Computed values

compound  space group  method  energy of formation [eV/atom]  experiment
PbRh₂O₄  Pmmn  DFT (r2SCAN)  -1.0  -
SrO (strontia)  P6₃/mmc  r2SCAN+rVV10  -3.0  SrO (Fm-3m): formation enthalpy -592 kJ/mol (298 K, Kubaschewski thermochemical tables)
AgBi4Cu3O4Se4  P-42m  r2SCAN+rVV10  -0.7  -
K₃BaBi₄O₁₂  Im3̄m  r2SCAN+rVV10  -1.5  -
VOF2  Cmcm  r2SCAN+U+rVV10  -2.8  -
MgAs2Se4  C2/m  DFT (r2SCAN)  -0.5  -
KSr₂Ca₂Pt₄Zn₂P₆  P3̄m1  DFT (r2SCAN)  -1.0  -
CuZnAlWN₄  I4̄  hybrid DFT (HSE06)  -0.5  -